DFT results

Task: estimate the PET-MAD-S 1.6+D3(BJ) (machine-learned potential) result for Ba2ZrSnO6 (Fm-3m).
Answer: volume 14 Å³/atom

Task: estimate the HSE03 result for MnFe2Ni (R-3m, rhombohedral).
Answer: volume 13 Å³/atom

Task: estimate the r2SCAN result for Ge7S2Se2Te3 (R-3m, rhombohedral).
Answer: volume 23 Å³/atom

Q: What does r2SCAN give for Cd2Hg3Te5 (R3m, rhombohedral) ((0001)-plane biaxial strain: -1%)?
A: The volume is 35 Å³/atom.

As measured, unstrained Ta2Ni (I4/mcm) has a volume of 15.55 Å³/atom (diffraction).
Task: estimate the r²SCAN+SOC result for CuAl2-type Ta2Ni (I4/mcm, tetragonal) ((100)-plane biaxial strain: +1%).
Answer: volume 16 Å³/atom

Q: What does SevenNet-0 (machine-learned potential) give for LiAuMoO4 (I-4, tetragonal)?
A: The volume is 17 Å³/atom.

Task: estimate the SevenNet-0 (machine-learned potential) result for Ti2Nb3 (R-3m, rhombohedral).
Answer: volume 18 Å³/atom

As measured, unstrained WS2 (R3m) has a volume of 17.74 Å³/atom (diffraction).
Task: estimate the PET-OMAD-S+D3(BJ) (machine-learned potential) result for 3R-WS2 (-1.2% uniaxial deformation along [1-100]).
Answer: volume 16 Å³/atom

Q: What does PBEsol give for TiZr2N (Immm, orthorhombic)?
A: The volume is 16 Å³/atom.

Experimentally, TiS2 (C2/m) has a volume of 39.12 Å³/atom (diffraction).
Q: What does GFN1-xTB (tight binding) give for TiS2 (I4/m, tetragonal)?
A: The volume is 21 Å³/atom.

Task: estimate the N12 result for Zn7Se2Te5 (R3m, rhombohedral).
Answer: volume 27 Å³/atom

Task: estimate the HSE06 result for KAuGe2 (P4/mmm).
Answer: volume 45 Å³/atom

Task: estimate the r2SCAN result for Sc3Pt2 (P-3m1, trigonal).
Answer: volume 20 Å³/atom

Q: What does GAM give for Ta2V3 (Fmmm, orthorhombic) (under 12 GPa)?
A: The volume is 15 Å³/atom.

Task: estimate the MS0 result for Sc4AsP2Te (Cmmm, orthorhombic).
Answer: volume 21 Å³/atom

Task: estimate the PBEsol result for CaMgSe2 (R-3m, rhombohedral).
Answer: volume 23 Å³/atom